Calculated properties

Formula, Symmetry, Case, measured, Functional, Remark, Result
IrNi3, P4/mmm, "(110) surface, 5.5 Å film", -, DFT-HSE06, doubtful: it includes the strain energy of another functional's geometry, surface formation energy 1.88 J/m²
CaHI, P4/nmm, "sheet, 2 layers", -, r²SCAN+D3(BJ), -, VBM depth below vacuum 6.72 eV
Hf3Rh2In3, P31m, "neutral Rh-on-Hf antisite, 48-atom cell", -, r²SCAN+SOC, -, DOS near EF (about ±0.4 eV) 0.437 states/eV per atom
TaPd5Zn4, P4/mmm, -, -, HSEsol, -, computed band gap Eg 0.00 eV
L10 CuAu, -, -, "CuAu (alloy, Fm-3m): bulk modulus 163 GPa ((C11+2C12)/3 from measured elastic constants)", PET-OMat-S (machine-learned potential), -, bulk modulus K 139 GPa
Zr3Hf2C2N3, #160, "F substitutional on C (next to 3 Hf and 3 Zr), 1 of 8 replaced", -, DFT-PBEsol, -, DOS near EF (about ±0.4 eV) 0.285 states/eV per atom
(0 0 1) MnB surface, #63, 13.2 Å thick, -, DFT-r2SCAN, -, DOS near EF (about ±0.2 eV) 0.346 states/eV per atom; spin polarisation near the Fermi level 0.33 %; largest local spin magnetic moment μ_spin 3.112 μ_B
Sc4RhAu2Ag, R-3m, "(10-10) surface, 5.4 Å film", -, HISS, -, workfunction 3.44 eV
PbCuK2N6O12, #69, -, -, DFT-r2SCAN, doubtful: this method may have relaxed the cell to another structure than the given one, DOS near EF (about ±0.4 eV) 0.098 states/eV per atom; spin polarisation near the Fermi level -79.64 %
Mg3Sr4, -, "(110) thin film, ≈9-Å-thick layer", -, DFT-HSE06, doubtful: this k-mesh is coarse for a metal, workfunction 2.72 eV
BaSr3Pd, I4mm, "(100) surface, 12.1 Å film", -, DFT-HSE06, -, computed band gap Eg 0.00 eV
In3AlP4, R-3m, "(11-20) surface, 3.8 Å film", -, MS-PBEl, doubtful: it includes the strain energy of another functional's geometry, surface formation energy 0.39 J/m²
(1 0 0) EuC2 surface, #139, 9.5 Å thick, -, DFT-HSE06, -, computed band gap Eg 0.00 eV
WNbO4, #109, "neutral vacant W site, relative to the pure elements, supercell of 36 atoms", -, DFT-r2SCAN, -, defect formation energy 1.01 eV
Ga5PdLa, #123, "neutral C in an interstitial position, calculated in a cell of 28 atoms", -, DFT-r2SCAN, -, DOS near EF (about ±0.4 eV) 0.333 states/eV per atom
(1 1 0) Al2AsBi surface, #122, 8.5 Å thick, -, HSE12+SOC, -, VBM depth below vacuum 5.06 eV